Lattice constant c, by material and method

Cs2UCl6 (P-3m1). Calculations give 6.031 Å with DFT (PBEsol). Measurements give 6.026 Å (K2GeF6 type), 6.054 Å (diffraction) and 6.038 Å (diffraction).

PaBr4 (I41/amd). Calculations give 7.931 Å with DFT (PBEsol). Measurements give 7.957 Å (diffraction).

SrLa2Cu2O6 (I4/mmm). Calculations give 19.69 Å with DFT (PBEsol). Experiment gives 19.941 Å, 19.94 Å (tetragonal) and 19.89 Å.

ZnIn2S4 (R3m). Calculations give 73.27 Å with r²SCAN+D3(BJ). Experiment gives 74.15 Å (diffraction).